Calculated properties

Calculations on Ge3Si13 (Pm) with DFT (PBE) yield a volume of 21.1 Å³ per atom.
With DFT (PBEsol), we obtain for La2PbSnO6 (R-3) (+2% biaxial strain in the (0001) plane) a volume of 16.3 Å³ per atom.
Calculations on Ba2BiTaO6 (Pmm2) with HSE06@PBE yield a computed direct gap Eg,dir of 3.391 eV. Experimentally, Ba2BiTaO6 (R-3) has a band gap of 3.2 eV (film, 40 nm, optical absorption).
Calculations on 2H-tin disulfide (applied [1-100]–[0001] shear of +1.8%) with PBE+D3(BJ) yield a mean nearest-neighbor separation of 2.578 Å, a shortest S–neighbor distance in the first coordination shell of 2.578 Å and a maximum first-shell S–neighbour separation r_max of 2.584 Å.
With optB88-vdW, we obtain for ReMo₃S₈ (Pmm2) (biaxial ε∥ = -2%, (010) plane) a N(E) within ~0.4 eV of EF of 0.224 states/eV per atom.
With r2SCAN meta-GGA, we obtain for ZnMg₃S₄ (C2/m) (biaxial ε∥ = +1.2%, (010) plane) an effective mass of electrons of 0.36 m₀.
Calculations on NiPt₂Rh (P3m1) with r2SCAN meta-GGA yield a volume of 14.1 Å³ per atom.
With DFT (PBEsol), we obtain for Au₄Co₄YLaAs₄ (Pm) a net magnetization of 0.08 μ_B/atom.
Calculations on Bi₂LiNaO₆ (R3) with DFT (PBE) yield a formation energy from the elements of -1.16 eV atom⁻¹.
With r2SCAN meta-GGA, we obtain for Al₂LuScO₆ (P2₁/c) (pressurized to 12 GPa) a volume of 10.3 Å³ per atom.
With PBE+D3(BJ), we obtain for BiSbS₃ (C2/m) a ρ of 5.908 g/cm^3, a mean nearest-neighbor separation of 2.567 Å, a lattice parameter a of 14.22 Å, a lattice parameter b of 3.841 Å, a lattice parameter c of 8.807 Å and a cell angle beta (conventional cell) of 93.63 deg.
With PET-OMat-S (machine-learned potential), we obtain for Cd₅S₄Se (Cm) a formation energy from the elements of -0.64 eV atom⁻¹.